Computed values

* BaSr₈Ca₄ [I4/m, No. 87], (100) facet, slab thickness = 14.8 Å: GGA-PBEsol density of states within about 0.2 eV of the Fermi energy 1.369 states/eV per atom
* Cu₂CdO₄ [I4₁/a, No. 88], Al_Cd, 1 of 4 replaced: HSE06 hybrid DFT substitution energy -2.8 eV
* C54-titanium disilicide, Mg_Si, 1 of 24 replaced: GGA-PBEsol density of states within about 0.4 eV of the Fermi energy 0.420 states/eV per atom
* FeCoHfSi₂ [I4̄m2, No. 119], Mn_Co, 1 of 5 replaced: optPBE-vdW density of states within about 0.4 eV of the Fermi energy 0.594 states/eV per atom, spin polarisation near the Fermi level -7.99 %, net spin magnetic moment per cell 2.34 Bohr magnetons, maximum spin magnetic moment on a single atom 1.679 Bohr magnetons
* face-centered cubic palladium, Ti_Pd, 1 of 27 replaced: r2SCAN meta-GGA substitution energy -3.6 eV
* Pd6SiSb2 [P-62m], (10-10) surface, 6.0 Å film: r²SCAN+SOC (remark: doubtful: it includes the strain energy of another functional's geometry) surface energy 0.9 J m-2
* Sc₄IrBi₂ [I4/mcm, No. 140], (101) facet, slab thickness = 12.3 Å: r²SCAN+rVV10+SOC calculated electronic band gap 0.0 eV
* InGa2As2Sb [I-4m2], (100) surface, 4.2 Å film: r2SCAN meta-GGA nearest-neighbor distance averaged over all atoms 2.489 Å, film thickness t from the outermost nuclear positions 3.221 Å, shortest nearest-neighbor distance 2.391 Å
* YAu₂Si₂ [I4/mmm, No. 139], As_Si, 1 of 10 replaced: LAK (remark: doubtful: it includes the strain energy of another functional's geometry) substitution energy 0.2 eV
* Co₃N (tricobalt nitride) [P6₃22, No. 182], Br_N, 1 of 6 replaced: GGA-PBEsol cell length a 4.681 Å, c-axis length 4.188 Å, average bond length at the dopant site (6 nearest neighbors) 2.170 Å, relative change in mean atomic volume 7.754 %
* BaPdBiSb [Cmcm, No. 63]: optB88-vdW density of states within about 0.2 eV of the Fermi energy 0.344 states/eV per atom
* CaPt₃P [Pm, No. 6], neutral Pt_Ca, supercell size: 30 atoms: mTASK density of states within about 0.4 eV of the Fermi energy 0.345 states/eV per atom
* La3YO6 [P-6m2], neutral Y-on-La antisite (site 2 of 3), 30-atom cell, from the pure elements: optB88-vdW (remark: doubtful: it includes the strain energy of another functional's geometry) E_f -0.3 eV
* TiNi₄Al₅ [P4/mmm, No. 123]: MACE-MPA-0 (machine-learned potential) formation energy per atom -0.6 eV atom⁻¹
* Ba₃Ti₂S₇ [I4/mmm, No. 139], neutral V_Ba (12-fold site), supercell size: 24 atoms: HSE06 hybrid DFT calculated largest spacing between adjacent energy levels near the Fermi level 0.330 eV, calculated highest occupied to lowest unoccupied eigenvalue gap 0.000 eV
* WPd₄ [R3̄m, No. 166], neutral Hᵢ, 35-atom cell, μ_i = μ_i(pure element): PET-OMAD-S (machine-learned potential) E_f -0.2 eV
* ordered Sc₀.₁₂₅In₀.₇₅Ga₀.₁₂₅N [C2/m, No. 12], neutral Nᵢ, supercell size: 32 atoms: HSE06 hybrid DFT calculated largest spacing between adjacent energy levels near the Fermi level 1.103 eV, calculated highest occupied to lowest unoccupied eigenvalue gap 1.103 eV, net spin magnetic moment per cell 1 Bohr magnetons, maximum spin magnetic moment on a single atom 0.229 Bohr magnetons
* ordered In₀.₂₅Ga₀.₇₅Se₀.₇₅S₀.₂₅, neutral V_Se (next to 3 Ga) in a sheet, 48-atom cell, μ_i = μ_i(pure element): PBEsol+D3(BJ) (remark: doubtful: it includes the strain energy of another functional's geometry) E_f 2.9 eV
* Cu₂SnTe₃ [Cm, No. 8], Ag_Cu, 1 of 10 replaced: r2SCAN meta-GGA cell length a 7.522 Å, cell parameter along the b axis 13.04 Å, c-axis length 4.391 Å, average bond length at the dopant site (4 nearest neighbors) 2.763 Å, relative change in mean atomic volume 1.513 %
* Ag₃Al₂GaS₆ [P31m, No. 157]: CAM-B3LYP calculated electronic band gap 5.2 eV
* PaCl₄ (protactinium(IV) chloride) [I4₁/amd, No. 141]: SevenNet-0 (machine-learned potential) atomic volume 28 Å³ per atom; vs experiment: volume = 26.25 Å³/atom (diffraction)
* ordered Ba₀.₅Sr₀.₅Al₂S₂Se₂ [C222, No. 21]: GGA-PBEsol formation energy per atom -1.4 eV atom⁻¹
* Ta3Ti2Ru7 [P-3m1]: MS0 density of states within about 0.4 eV of the Fermi energy 1.063 states/eV per atom
* Ba2GeTe2F2 [P-4m2], Sb substituting for Te, 1 in 8: r2SCAN meta-GGA cell length a 4.493 Å, c-axis length 10.08 Å, average bond length at the dopant site (2 nearest neighbors) 2.720 Å, relative change in mean atomic volume -1.003 %